Simulation summary

Q: What does PBEsol give for MgTe in F-43m?
A: The average volume per atom is 33.4 Å^3/atom.
As measured, MgTe (P63mc) has a volume of 33.00 Å³/atom (diffraction).

Q: What does PBE give for orthorhombic MnRuP in Pnma, #62?
A: The formation enthalpy is -0.48 eV atom⁻¹.

Q: What does EAM (force field) give for tetragonal FeCo2 in I4/mmm, #139?
A: The lowest q = 0 optical phonon frequency ν_opt (minus sign if imaginary) is 177.5 1/cm.

Task: estimate the PBEsol result for monoclinic Ga3Al5N8 in Pm, #6.
Answer: lowest q = 0 optical phonon frequency ν_opt (minus sign if imaginary) 120.8 1/cm, one-third of the trace of the high-frequency dielectric tensor 5.016 and directionally averaged long-wavelength refractive index 2.240